Calculated properties

| Formula | Symmetry | System | Theory | Remark | Volume [Å³ per atom] | measured |
|---|---|---|---|---|---|---|
| 15R-ZnS | - | uniaxial strain ε = +2.4% along [11-20] | r²SCAN | - | 19.8 | unstrained ZnS (15-layer polytype, R3m): volume 19.85 Å³/atom (diffraction) |
| β-Ga2O3 | C2/m | - | GFN1-xTB (tight binding) | - | 11.2 | volume 10.44 Å³/atom (273 K, diffraction) |
| ZrMo3CN3 | Amm2 | - | PBEsol | - | 10.4 | - |
| ordered Cs0.5Rb0.5CaSb | P4mm | - | PET-MAD-S 1.6 (machine-learned potential) | - | 42.2 | - |
| ordered Sr0.5Ca0.5Ir2Ge2 | Cmmm | - | HSE06 | - | 18.3 | - |
| Ir5Ni | P4/mmm | +1% isotropic strain within the (110) plane | PBEsol | - | 13.6 | - |
| Sc4Ir2Cu | R-3m | - | PBEsol | - | 18.2 | - |
| HfZr2MoN4 | P3m1 | - | LDA | - | 10.9 | - |
| LiCu3TiTe4 | P-43m | +1.5% isotropic strain within the (111) plane | HSE06 | - | 25.9 | - |
| Mn3Ga2Al | Cmmm | - | PBEsol | - | 12.7 | - |
| Mn3SnAs | P-4m2 | - | HISS | - | 23.2 | - |
| ordered MnS0.75Se0.25 | Cm | - | HISS | not the ground state | 23.8 | - |
| Cs2Li3At5 | C2/m | +1.2% biaxial strain in the (100) plane | optB88-vdW | - | 42.9 | - |
| hexagonal CdSe | - | - | PBEsol | - | 28.3 | volume 28.05 Å³/atom (diffraction) |
| Ba2Sr3Pd | C2/m | - | WC | - | 43.5 | - |
| Cs2Au2HfSe3S | P1 | - | OFR2 | - | 29.3 | - |